Computed values

cubic Mg6NAsBi2 [Fm-3m, No. 225] was studied in ωB97X, where its calculated band gap equals 4.11 eV.
Within mBJ, tetragonal SrSnO3 [I4/mcm, No. 140] (under 6 GPa pressure) is found to have an onset of strong absorption (10 per μm) of 5.584 eV, a reflectance at 589 nm of 8.562 %, a refractive index at 589 nm of 1.827, an extinction coefficient at 589 nm of 0.000, a refractive index at 193 nm of 2.055 and an extinction coefficient at 193 nm of 0.203.
hexagonal Nb4SiC2P [P-6m2, No. 187] was studied in LDA, where its density of states within about 0.2 eV of the Fermi level equals 0.342 states/eV per atom.
cubic NbNi7 [Fm-3m, No. 225] was studied in TM (remark: doubtful), where its volume equals 11.2 Å³ per atom.
orthorhombic ordered Ta0.5Nb0.5N [Imm2, No. 44] was studied in PET-OMAD-S+D3(BJ) (machine-learned potential), where its volume equals 10.4 Å³ per atom.
orthorhombic NbWRuNi5 [Pmm2, No. 25] ((001) biaxial strain, ε_∥ = -3%, ε_⊥ = 0) was studied in PET-OMat-S (machine-learned potential), where its energy relative to the unstrained cell equals 38.95 meV/atom and its mean in-plane stress, positive in tension equals -17.59 GPa.
Within LDA, rhombohedral CaFeBi2O6 [R3, No. 146] is found to have a volume of 12.5 Å³ per atom.
tetragonal In4GeSb2Se [I-42m, No. 121] was studied in PET-MAD-S 1.6 (machine-learned potential), where its lowest optical phonon at the zone centre (negative if imaginary) equals 40.20 cm⁻¹.
tetragonal BaCuAs [I4_1md, No. 109] was studied in MACE-MPA-0 (machine-learned potential), where its formation energy equals -0.73 eV per atom.
Within r2SCAN+D3(BJ), CClN [Pmmn] (at 1.5 GPa) is found to have a volume of 17.4 Å³ per atom. In the lab, CClN (Pmmn) at ambient pressure shows a volume of 21.63 Å³/atom (diffraction).
cubic YLaAl4 [F-43m, No. 216] was studied in mBEEF, where its volume equals 21.1 Å³ per atom.
orthorhombic Mg2SnS4 [Cmc2_1, No. 36] was studied in GW (G0W0 from HSE06), where its calculated smallest direct gap equals 2.571 eV. When Mg2SnS4 (orthorhombic, Pnma) is measured, the band gap is 2.05 eV (approximate).
Within r2SCAN+D3(BJ), monoclinic La2In2SeS5 [Cm, No. 8] is found to have a hole mass (harmonic mean over directions) of 0.869 m_e.
Within PET-MAD-S 1.6 (machine-learned potential), rhombohedral Sn2Cd3Se3Te2 [R-3m, No. 166] (remark: without LO-TO splitting) is found to have a highest zone-center phonon frequency of 152 cm⁻¹.
Within MACE-MPA-0 (machine-learned potential), tetragonal Lu3PdNi2 [P4/mmm, No. 123] (under biaxial strain of -2% in the (100) plane) is found to have a volume of 18.5 Å³ per atom.
Within r2SCAN, Rh6PdCu [C2/m] is found to have a shortest distance from Pd to its first shell of neighbours of 2.677 Å and a longest distance from Pd to its first shell of neighbours of 2.705 Å.
monoclinic MnNi2Co3 [C2/m, No. 12] was studied in PBEsol, where its volume equals 10.5 Å³ per atom.
orthorhombic TiHf2VO8 [C222, No. 21] (under biaxial strain of -2% in the (100) plane) was studied in r2SCAN (remark: doubtful: the cells may be in different spin or electronic states, so their differences needn't come from the stated change), where its shortest distance from V to its first shell of neighbours equals 1.941 Å and its longest distance from V to its first shell of neighbours equals 1.948 Å.
rhombohedral Cs6BiSbSe6 [R3m, No. 160] was studied in PBEsol, where its elastic constant C13 equals 10.70 GPa, its elastic constant C33 equals 33.31 GPa, its elastic constant C44 equals 6.98 GPa, its median energy of the optical transitions equals 4.944 eV, its Poisson's ratio (Hill average) equals 0.299 and its longitudinal speed of sound in a polycrystal equals 1.986 km/s.
Within SCAN+rVV10, orthorhombic MgCdZnHgS4 [Pmm2, No. 25] is found to have a hole mass (harmonic mean over directions) of 0.448 m_e.
Within TPSS, SrMnSb2 [P4/nmm] (+0.75% biaxial strain in the (001) plane) is found to have a largest spin moment on one atom of 3.834 μB. In the lab, unstrained SrMnSb2 (orthorhombic Pnma) shows an ordered moment of 3.8 μB (for Mn, neutron diffraction).
Within MACE-MPA-0 (machine-learned potential), orthorhombic La2MgN3 [Immm, No. 71] is found to have a formation energy of -0.95 eV per atom.
Within HSE06, monoclinic RhNiSi3Ge [P2/m, No. 10] (remark: doubtful: the average over energy may be far from the value at the Fermi level itself, and can even change the other way) is found to have a density of states within about 0.4 eV of the Fermi level of 0.175 states/eV per atom.
VMo2O8 [P-3m1] was studied in r2SCAN+rVV10, where its volume equals 14.4 Å³ per atom.
Within HLE17, rhombohedral TiNi2Si3 [R3m, No. 160] (under 1.5 GPa pressure) is found to have a calculated band gap of 0.00 eV.
Within rev-vdW-DF2, tetragonal FeCo5Ga2 [I4/mmm, No. 139] ([100] axis strained uniaxially by +2%) is found to have a density of states within about 0.2 eV of the Fermi level of 1.011 states/eV per atom, a spin polarisation near the Fermi level of -59.44 % and a largest spin moment on one atom of 2.682 μB.
Within r2SCAN, rhombohedral Sc3Ga2Al2N7 [R3m, No. 160] is found to have a hole mass (harmonic mean over directions) of 0.609 m_e.
Within PBEsol, rhombohedral BaSrSbI [R3m, No. 160] (remark: doubtful) is found to have a static dielectric constant of 13.3.
rock-salt ZrN [Fm-3m] was studied in MS-B86bl, where its volume equals 12.1 Å³ per atom. Measurements on ZrN (Fm-3m) find a volume of 11.99 Å³/atom (diffraction).
hexagonal YZn2Al [P6_3/mmc, No. 194] (cell parameters taken from YPd2Al) was studied in BLYP, where its density of states within about 0.2 eV of the Fermi level equals 0.223 states/eV per atom.
Within PET-OMat-S+D3(BJ) (machine-learned potential), tetragonal AgCuIn2Te4 [I-4, No. 82] is found to have a volume of 31.6 Å³ per atom.
Within HSE06, tetragonal CrIr2Ni9 [P4/mmm, No. 123] is found to have a calculated band gap of 0.00 eV.